Calculated properties

Calculations on the (112) surface of GaAlO3 (Pna21) with DFT-r2SCAN yield an E_surf of 1.65 J m⁻². Calculations on Ba24Zr3TcO31Cl (P4mm, tetragonal) with DFT-HSE06 yield a computed band gap of 2.20 eV. With DFT-r2SCAN, we obtain for Nb29Se6S4 (C2/m) a bulk modulus of 96 GPa. Calculations on NaBC7 (Pm, monoclinic) with DFT-r2SCAN yield a formation energy of -0.08 eV/atom. Calculations on a neutral N vacancy in Sc2Hf3N6 (C2/m, monoclinic) (N-rich) with DFT-r2SCAN yield a formation enthalpy of 3.21 eV. Calculations on the (10-2) face of Sr3GaSb3 (P2_1/c, monoclinic) with r²SCAN+rVV10 yield an E_surf of 0.67 J m⁻². With DFT-r2SCAN, we obtain for CsSrMnCrN4 (Pbcm, orthorhombic) (remark: the magnetic order is undecided) a magnetic moment per atom of 0.00 μB/atom. With DFT-r2SCAN, we obtain for LiAg3F2 (P-3m1) a magnetic moment per atom of 0.00 μB/atom. Calculations on the (001) face of orthorhombic perovskite CaTiO3 with DFT-r2SCAN yield an ionization energy of 6.41 eV. With DFT-r2SCAN, we obtain for Ba7I2F12 (P-3m1) a r2SCAN electronic dielectric constant of 2.57. With DFT-r2SCAN, we obtain for interstitial He in CuV2O5 (P-1) a He binding energy (one added atom) of -0.32 eV, a ΔV on adding one He atom of 0.5 Å3 and a change in total magnetization of the cell upon insertion of one He atom of 0.00 μ_B. Calculations on V2CSb (R-3m, rhombohedral) with DFT-r2SCAN yield a magnetic moment per atom of 0.00 μB/atom. With r²SCAN+rVV10, we obtain for MgBe31C16 (I-43m, cubic) a volume of 7.0 A^3/atom. With DFT-r2SCAN, we obtain for the (013) face of TlAg31S16 (Imm2, orthorhombic) an E_surf of 0.31 J m⁻². Calculations on Lu2TiO5 (Cmcm) with DFT-r2SCAN yield a self-trapped electron level depth of 1.69 eV and a self-trapping energy of the electron polaron of 0.75 eV. With DFT-HSE06, we obtain for pyrite-type SnO2 a computed minimum vertical gap between the valence and conduction bands of 2.68 eV and a computed E_g (with SOC) of 2.57 eV. As measured, SnO2 (P42/mnm) has a band gap of 3.6 eV (bulk). As measured, SnO2 (rutile, P42/mnm) has a band gap of 3.7 eV (0 K). With DFT-PBEsol, we obtain for Ti4Ag2Au3C3 (P6_3/mmc, hexagonal) a bulk modulus of 170 GPa. Calculations on TlAlO2(OH)2 (Pc, monoclinic) with r²SCAN+rVV10 yield a mass density of 6.25 g/cm^3, an energy relative to competing phases of 91 meV atom⁻¹ and a cohesion energy of 4.42 eV/atom. With DFT-r2SCAN, we obtain for Sc2Zr17Cu6Ga3Si25S4 (Amm2) a mass density of 5.37 g/cm^3, an energy relative to competing phases of 44 meV atom⁻¹, a cohesion energy of 5.46 eV/atom and an electronic density of states at the Fermi level N(E_F) of 0.26 per eV per atom. With r²SCAN+rVV10, we obtain for TlBO3 (Pnma, orthorhombic) a volume of 10.7 A^3/atom. Calculations on the (100) face of GaTiO3F (P4/m, tetragonal) with DFT-r2SCAN yield an ionization energy of 7.97 eV. With r²SCAN+rVV10, we obtain for AsS3 (I2_13, cubic) a minimum CB to CB+1 separation ΔE_min around the CBM of 0.30 eV, a m*_e along the lightest axis of 2.06 m₀, an electron effective mass in the heaviest direction of 2.06 m₀, an abs(E_c↑ − E_c↓) of 0.00 eV, a vertical energy gap from the conduction band edge to the next band up of 0.44 eV and a minimum energy spacing between the highest and second-highest valence bands near the band edge of 0.00 eV. With the study of doping limits (r²SCAN+rVV10, against HSE06's band edges), we obtain for Sb3AsS4Br4 (P1, triclinic) an n-type doping limit below the conduction band minimum of 0.90 eV. With DFT-r2SCAN, we obtain for Sb2O3 (Fd-3m, cubic) a formation energy of -1.41 eV/atom. As measured, Sb2O3 (Fd-3m) has a formation enthalpy of -1409.2 kJ/mol for Sb4O6, or -1.4605 eV/atom (cubic, 298 K). Calculations on Li2TaGa (P4mm, tetragonal) with DFT-r2SCAN yield a computed band gap of 0.00 eV. With DFT-HSE06, we obtain for ordered Sn0.125Ge0.75Si0.125 (R3m, rhombohedral) a computed band gap of 0.41 eV. With r²SCAN+rVV10, we obtain for SnSO4 (Pnma) a self-trapping energy of the hole polaron of 0.78 eV and a depth of the in-gap state of the self-trapped hole of 2.46 eV. Calculations on α-SnO (P4/nmm, tetragonal) with r²SCAN+rVV10 yield a volume of 17.2 A^3/atom. When it is measured, the volume is 17.48 Å³/atom (diffraction). Calculations on LuAlTe3 (R3m, rhombohedral) with HSE06+D3 yield a formation energy of -0.99 eV/atom. With r²SCAN+rVV10, we obtain for AcCuSb2 (P4/nmm) a formation energy of -0.81 eV/atom. With r²SCAN+D4, we obtain for SbPSeS2 (P2_1/c, monoclinic) a mass density of 3.84 g/cm^3 and an energy relative to competing phases of 55 meV atom⁻¹. Calculations on Sb9Te (P-3m1, trigonal) with r²SCAN+D4 yield a mass density of 6.52 g/cm^3, an energy relative to competing phases of 4 meV atom⁻¹ and an electronic density of states at the Fermi level N(E_F) of 0.05 per eV per atom.